DFT-LDA run on BiScPI (P3m1) (remark: doubtful: it includes the strain energy of another functional's geometry) finished: enthalpy of formation = -0.5 eV atom⁻¹
DFT (PBE) run on rutile-type magnesium difluoride, +1.6% strain along [110], no Poisson relaxation (remark: without LO-TO splitting) finished: top zone-centre optical mode = 483 cm-1 [lab value: unstrained MgF2 (rutile, P42/mnm): highest zone-centre phonon 511.2 cm⁻¹ (single crystal, 300 K, Raman spectroscopy)]
AM05 run on lanthanum lutetium oxide (P3m1), +1.6% uniaxial strain parallel to [0001] finished: strain energy per atom = 1.188 meV per atom, σ_uniaxial (tensile > 0) = 1.739 GPa
AM05 run on AlGa2Sb3 (I-4m2) finished: calculated band gap E_g = 0.4 eV
GW (G0W0@PBEsol) run on AlGa5N6 (R3) finished: calculated minimum direct energy gap = 3.569 eV
MACE-MPA-0 (machine-learned potential) run on GeO8SiSn2 (Pmmm) finished: average volume per atom = 11 Å³/atom
PET-OMat-S (machine-learned potential) run on Mg3O4Zn (Pm-3m), +2% biaxial strain parallel to (001), zero out-of-plane strain finished: lowest optical phonon frequency at Γ (imaginary shown as negative) = 161.0 cm-1
r2SCAN meta-GGA run on GeO8Si3 (P3), at 1.5 GPa finished: relative change in volume ΔV/V_0 = -3.780 %
PBE0@PBE run on HfSnSi2O8 (Immm) finished: calculated minimum direct energy gap = 5.178 eV
SevenNet-l3i5 (machine-learned potential) run on C2SiW (P63mc) finished: average volume per atom = 11 Å³/atom
DFT (PBEsol) run on AlN2Y (P-4m2) finished: m_e* = 0.29 m_0
TASK run on GeN4PbSi (I212121) finished: m_e* = 0.21 m_0
EAM (force field) run on ZrGa2-type Al2Ti, biaxially strained by -0.75% in the (001) plane finished: strain energy per atom = 0.473 meV per atom, average in-plane stress (σ_xx + σ_yy)/2 (tensile > 0) = -0.549 GPa
DFT (PBE) run on Zn2SSe (P-4m2) (remark: doubtful: it includes the strain energy of another functional's geometry) finished: energy difference ΔE with respect to the P3m1 phase = -6.12 meV per atom
PET-OMat-S (machine-learned potential) run on CGePb2 (R3m) finished: elastic tensor component C44 = 19.00 GPa
MACE-MPA-0 (machine-learned potential) run on Ge2HfO8Si (P-1) finished: Voigt–Reuss–Hill shear modulus = 128.1 GPa, VRH-averaged elastic modulus E = 321.1 GPa, Poisson's ratio (Hill) = 0.253, polycrystalline longitudinal elastic wave velocity v_l = 7.606 km/s, transverse acoustic velocity v_T in polycrystalline form = 4.373 km/s, Θ_D (elastic) = 673.1 K
vdW-DF-cx run on lanthanum yttriate (P3m1), at 10 GPa finished: calculated band gap E_g = 4.0 eV
DFT (PBEsol) run on Al2As4BGa (Cm) (remark: doubtful: the gap is so narrow that the bands may be inverted) finished: m_e* = 0.22 m_0
DFT-LDA run on AgMgScTl (F-43m) finished: enthalpy of formation = -0.3 eV atom⁻¹
rev-vdW-DF2 run on Al2B4N5P (Cm) finished: enthalpy of formation = -0.7 eV atom⁻¹
r2SCAN meta-GGA run on Br6Cs3Sc (Fm-3m) (remark: doubtful) finished: hole effective mass m_h* harmonically averaged over directions = 2.591 m_0
DFT-LDA run on GaInN5Y3 (R3m) (remark: without LO-TO splitting) finished: top zone-centre optical mode = 593 cm-1
DFT-LDA run on PtSe6Sn2 (P-3m1), -1.2% uniaxial strain parallel to [11-20] finished: average volume per atom = 23 Å³/atom
DFT (PBEsol) run on HgZn5Se6 (Pm), +2% biaxial strain in the (001) plane finished: average volume per atom = 24 Å³/atom